Crystal & Space group & Case & Theory & Remark & Result & observed \\
\hline
Co & - & (111) slab, about 10 Å thick, with Pd for the outermost Co & DFT (PBEsol) & - & work function 5.1 eV & - \\
AgIn$_3$Ni (11-20) surface & P3m1 & 9.3 Å film & DFT (PBE) & - & surface energy 0.6 J/m2 & - \\
Al2PAs & R3m & (11-20) surface, 3.9 Å film & DFT-LDA & - & electron affinity 4.0 eV & - \\
Pd (111) surface & Fm-3m & 13.4 Å film & DFT (PBEsol) & - & mean distance to the nearest neighbour 2.739 Å; distance between the film's outermost nuclei 11.20 Å; shortest distance between two atoms 2.737 Å & - \\
PtGa & P213 & (001) surface, 9.9 Å film & DFT (PBE) & - & density of states within about 0.2 eV of the Fermi level 0.359 states/eV per atom & - \\
CN$_4$Si$_2$ & Aea2 & - & DFT (PBE) & - & volume 14 Å³/atom & - \\
fcc Cu & - & - & EAM (force field) & - & volume 12 Å³/atom & volume = 11.81 Å³/atom (diffraction) \\
Al$_3$BP$_4$ & Cm & - & PBE0@PBE & - & calculated smallest direct gap 2.217 eV & - \\
black As & - & freestanding sheet, 1 layer & DFT-LDA & - & calculated band gap 0.8 eV & bulk As (Cmce): band gap = 0.29 eV (quoted from a scanning tunnelling study) \\
GeHfO$_4$ & Cmmm & - & MACE-MPA-0+D3(BJ) (machine-learned potential) & without LO-TO splitting & highest zone-center phonon frequency 781 cm-1 & - \\
TaN & P-62m & (10-10) surface, 15.1 Å film & PW91 & doubtful: it includes the strain energy of another functional's geometry & surface energy 3.4 J/m2 & - \\
AsTl (110) surface & F-43m & 13.5 Å film & DFT (PBEsol) & doubtful: it includes the strain energy of another functional's geometry & surface energy 0.4 J/m2 & - \\
TiNbCN & R3m & neutral Nb vacancy, 28-atom cell & r2SCAN meta-GGA & - & mean outward shift of the defect site's first shell of neighbours 0.048 Å; largest shift of a host atom 0.145 Å & - \\
HfO$_4$Si & Pmmm & - & MACE-MPA-0 (machine-learned potential) & - & volume 11 Å³/atom & HfO4Si (I41/amd): volume = 10.73 Å³/atom (diffraction) \\
IrMoO5 & Amm2 & - & PET-OMAD-S (machine-learned potential) & - & bulk modulus 199 GPa & - \\
ordered In$_{0.75}$Ga$_{0.25}$As & Cm & - & DFT (PBEsol) & - & volume 27 Å³/atom & - \\
CuOSY (11-20) surface & R3m & 11.4 Å film & r2SCAN meta-GGA & - & electron affinity 2.2 eV & - \\
Al$_2$GaN$_4$Y (010) surface & C2/m & 4.6 Å film & DFT-LDA & doubtful: it includes the strain energy of another functional's geometry & surface energy 2.6 J/m2 & - \\
FeLa$_4$MnRu$_2$Si$_4$ & I-42m & - & MACE-MPA-0 (machine-learned potential) & - & shear modulus (Hill average) 28.61 GPa; Young's modulus (Hill average) 70.73 GPa; highest zone-centre vibration of the computed cell 312.7 cm⁻¹; energy of mixing from La2RuFeSi2 and La2RuMnSi2 in the P-4m2 structure -0.282 meV/atom & - \\
chalcopyrite AgInSe$_2$ (110) surface & - & 6.4 Å film & PBEsol+D3(BJ)-ATM & - & electron affinity 4.4 eV & - \\
AgAuK$_4$P$_2$ & C2/m & - & PBE+D3(BJ) & doubtful & hole mass (harmonic mean over directions) 2.053 m_e & - \\
PbSiGe2 & R3m & neutral H interstitial, 28-atom cell, from the pure elements & DFT (PBE) & - & formation energy 0.8 eV & - \\
rutile VO2 & P42/mnm & (001) surface, 5.6 Å film & PET-OMat-S (machine-learned potential) & - & surface energy 1.2 J/m2 & - \\
δ-MoN & P63mc & neutral Mo vacancy (site 1 of 2), 32-atom cell, Mo-rich & DFT (PBE) & doubtful: it includes the strain energy of another functional's geometry & formation energy 0.7 eV & - \\